Simulation summary

crystal	space group	system	functional	bulk modulus B0 [GPa]	experimental value
zinc-blende CdS	-	P = 2 GPa	PBEsol	71	CdS (greenockite, P63mc) at ambient pressure: bulk modulus 60.7 GPa (single crystal, 298 K, adiabatic, constant electric field)
TiIn3N4	Pm-3m	-	PBEsol	191	-
Ba3CdF8	Pm-3m	-	LDA	82	-
NaCl-type KH	-	-	PBE	14	bulk modulus 15.6 GPa (powder, high-pressure X-ray diffraction)
TaNbP2	P4/mmm	-	PBEsol	192	-
NaYSe2	R-3m	-	PBEsol	41	-
orthorhombic FeSe2	-	-	PET-OMAD-S (machine-learned potential)	127	bulk modulus 114.1 GPa (marcasite-type orthorhombic, single crystal, 300 K, single-crystal X-ray microdiffraction in diamond anvil cell)
tetragonal perovskite PbTiO3	-	-	PBEsol	82	bulk modulus 85.7 GPa (tetragonal perovskite, X-ray diffraction)
MgCdTe2	P-4m2	-	PET-OMAD-S (machine-learned potential)	38	-
K2S	Fm-3m	-	PBEsol	21	-
rutile SnO2	-	-	PET-OMAD-S (machine-learned potential)	182	bulk modulus 205 GPa
rock-salt ZnSe	-	-	PBEsol	84	ZnSe (zincblende, F-43m): bulk modulus 62 GPa (ultrasonic)
Ba3Li	Fm-3m	-	PET-OMAD-S (machine-learned potential)	7	-
rock-salt KBr	Fm-3m	-	PBEsol	16	bulk modulus 15.2 GPa (NaCl type, mean cation polyhedral modulus, equals crystal's by symmetry)
BNO4	I-4	-	PBEsol	122	-
PtAu	P4/mmm	-	PBEsol	228	-
body-centered cubic Mo	-	-	PBE	260	bulk modulus 261.2 GPa (bcc, polycrystal, 293 K)
CaAl2Si2-type BaMg2As2	-	-	PBEsol	49	-
gray tin (Sn)	-	-	PBEsol	42	bulk modulus 42.6 GPa (α (diamond cubic))
antifluorite Na2Te	-	-	PBEsol	20	-
YScGaN3	P3m1	-	PBEsol	196	-
wurtzite InN	P63mc	+3% biaxial strain in the (0001) plane	PBEsol	113	unstrained InN (wurtzite, P63mc): bulk modulus 144 GPa (X-ray diffraction)
dolomite-type SrB2SnO6	-	-	PBEsol	114	-
Li2AgGe	F-43m	-	PET-OMAD-S (machine-learned potential)	58	-
WNbMo2	P2/m	-	MACE-MPA-0 (machine-learned potential)	302	-
RuTi	Pm-3m	on the lattice of RuAl	PET-MAD-S 1.6 (machine-learned potential)	257	-
Ga2AlPN2	I-4m2	-	PET-OMat-S (machine-learned potential)	128	-
shandite-type Ni3Pb2Se2	R-3m	-	PBEsol	71	-
wurtzite BN	-	(11-20) plane strained biaxially by -0.8%	PBEsol	406	unstrained BN (wurtzite, P63mc): bulk modulus 400 GPa (300 K)
Os	P63/mmc	-	PET-OMAD-S (machine-learned potential)	384	bulk modulus 418 GPa (hcp)
hcp Y	P63/mmc	-	r2SCAN	41	bulk modulus 41.2 GPa (hexagonal)
C15 ZrV2	Fd-3m	-	PBEsol	151	bulk modulus 135.1 GPa (resonant ultrasound spectroscopy)